Heusler FeCo2Ga, (001) biaxial strain, ε∥ = +2.4%, ε⊥ = 0 by optB86b-vdW -> calculated Eg 0.0 eV; vs measured: unstrained FeCo2Ga (Fm-3m): band gap = 0 eV (metallic, no gap)
AuCu4Pd in F-43m, no. 216 by HSE06 -> Hill-averaged Poisson ratio 0.321, polycrystalline longitudinal sound velocity 4.282 km/s, vt (polycrystal) 2.200 km/s, θD^el 308.9 K
Cd2Ge2AsP3 in C2, no. 5, uniaxial strain ∥ [100]: -2% by PBEsol -> mean atomic volume 23 Å^3/atom
Ga3P2As in C222, no. 21, lattice parameters set to In3P2As values by r2SCAN -> average nearest-neighbor distance ⟨dNN⟩ 2.574 Å, mean Ga-site bond distance (CN = 4) 2.587 Å
LuZrTaO6 in P42nm by SevenNet-l3i5 (machine-learned potential) -> B0 194 GPa
TiRhCuSn in F-43m, no. 216 by PBEsol (remark: without LO-TO splitting) -> ω_max(Γ) 208 1/cm
Ga5As4Sb in R3m by WC -> calculated Eg 0.0 eV
AgInSe2O8 in C2/m by r2SCAN -> lowest optical-branch frequency at the BZ center (negative for an imaginary mode) 40.42 1/cm, mean κ_lat (T = 300 K) 1.115 W m-1 K-1, isotopically pure lattice thermal conductivity κ_pure at room temperature, averaged over x, y and z 1.116 W m-1 K-1
AgCuAsO4 in I-4, no. 82 by LDA+U -> largest on-site spin moment 0.577 Bohr magnetons
Cs2AcLaSeS3 in Pm, no. 6 by HSE06 -> calculated lowest direct bandgap 3.300 eV
Ba3Lu4O9 in R32, no. 155, +2% isotropic strain within the (0001) plane by PBEsol -> lowest optical-branch frequency at the BZ center (negative for an imaginary mode) 24.38 1/cm, average ε∞ 4.387, directionally averaged long-wavelength refractive index 2.095, linear birefringence (e-ray index minus o-ray index) 0.030
Ti2CGe in R3m, no. 160 by r2SCAN -> electron-phonon resistivity at 300 K 18 micro-ohm cm; vs measured: Ti2CGe (phase not stated): resistivity = 30 μΩ cm (298 K, bulk sample, RRR 3.2)
In2Al2SbAs3 in P-4m2, +1.5% uniaxial strain along [001] by HSE06 -> calculated lowest direct bandgap 0.947 eV, energy relative to the unstrained structure 1.133 meV per atom, uniaxial stress (tension positive) 0.909 GPa
CaZnSi in I4_1md, no. 109 by rVV10 -> mean atomic volume 22 Å^3/atom
MgCd3S3Se in Pm by MS1 -> mean atomic volume 26 Å^3/atom
SrZnGa2O5 in C2, no. 5 by optB88-vdW (remark: doubtful) -> hole effective mass (harmonic mean over directions) 0.758 m0
Cd5S4Se in I-4, no. 82 by PBEsol -> hole effective mass (harmonic mean over directions) 0.243 m0, Voigt–Reuss–Hill shear modulus 17.17 GPa, E_Hill 46.97 GPa, elastic stiffness c11 77.83 GPa, elastic stiffness c12 47.28 GPa
YZrZn4 in F-43m, no. 216, lattice parameters set to YZrAl4 values by PBEsol -> calculated Eg 0.0 eV
fluorite-type SrCl2 in Fm-3m, no. 225 by SCAN0 -> calculated Eg 7.6 eV; vs measured: band gap = 7.5 eV (Cl K and L2)
Ru3WO8 in Immm, no. 71 by PBEsol -> B0 274 GPa
TiNbSi4C6 in Pmm2, no. 25 by MACE-MPA-0 (machine-learned potential) (remark: without LO-TO splitting) -> ω_max(Γ) 767 1/cm
Mg3ZnO4 in Pm-3m, no. 221, uniaxial strain ∥ [111]: -4.5% by r2SCAN -> mean atomic volume 9 Å^3/atom
InGeS3 in P-31m, no. 162 by HSE06+D3(BJ) -> calculated lowest direct bandgap 2.757 eV, hole effective mass (harmonic mean over directions) 1.145 m0
ZnV2O6 in C2, no. 5 by HSE06 -> calculated lowest direct bandgap 4.198 eV; vs measured: ZnV2O6 (C2/m): smallest direct gap = 2.6 eV (powder, diffuse reflectance)
Y4O4I3Br in Cm, no. 8 by rVV10 -> mean atomic volume 23 Å^3/atom
Zr3Pt6Fe2Co in C2/m, no. 12 by r2SCAN -> net magnetic moment μ 0.4 μB per atom
Pt4Pd3Au5 in Cm, no. 8 by PBEsol -> vt (polycrystal) 1.669 km/s, θD^el 224.6 K
NaAg2AlF6 in R-3, no. 148 by MS-B86bl -> electron effective mass 0.53 m0
CoAl2Cu in P4/mmm, no. 123 by v2-sregTM -> net magnetic moment μ 0.1 μB per atom
black P in Cmce, -2.25% uniaxial strain along [100], other dimensions held by SCAN+rVV10 -> calculated Eg 0.0 eV; vs measured: unstrained P (orthorhombic layered black phosphorus, Cmce): band gap = 0.3 eV (electrical measurements)
HfPtNiZn in F-43m, no. 216, +2% isotropic strain within the (111) plane by PBEsol -> mean atomic volume 15 Å^3/atom
BaAuIn3 in I4mm, no. 107, (110) biaxial strain, ε∥ = +2%, ε⊥ = 0 by PET-MAD-S 1.6 (machine-learned potential) (remark: without LO-TO splitting) -> ω_max(Γ) 138 1/cm